r2SCAN meta-GGA predicts that Pt₃Te₂ in Cmcm, orthorhombic has a calculated E_gap of 0.00 eV. r2SCAN meta-GGA predicts that In₂MgS₄ in Imma, orthorhombic has a calculated E_gap of 1.51 eV. an optimally tuned hybrid with spin-orbit coupling predicts that Ag2InGaTe4 in I-4 has a calculated E_gap of 1.10 eV. Experiment gives AgGa0.5In0.5Te2 (alloy, I-42d) a band gap of 1.12 eV (film, 295 K, optical absorption edge). HSE06 hybrid DFT gives Mo₂O₆Ta in P4₂/mnm, tetragonal a calculated E_gap of 0.92 eV. r²SCAN+rVV10 predicts that C15 HfW₂ in Fd3̄m, cubic has a calculated E_gap of 0.00 eV. r2SCAN meta-GGA gives Y4NiAu3 in Amm2 a calculated E_gap of 0.00 eV. HSE06 hybrid DFT predicts that BeCaO₂ in P3₁21, trigonal has a calculated E_gap of 6.88 eV. HSE06 hybrid DFT predicts that Ca3Ga4O9 in Cmm2 has a calculated E_gap of 4.45 eV. r2SCAN meta-GGA gives MnGaAl3 in Imma a calculated E_gap of 0.00 eV. HSE06 hybrid DFT gives AsLaP₄ in P2₁/m, monoclinic a calculated E_gap of 0.61 eV. HSE06 hybrid DFT gives MnTi2S6 in C2/m a calculated E_gap of 0.63 eV. HSE06 hybrid DFT predicts that Hg4TeSe3 in P-43m has a calculated E_gap of 0.00 eV.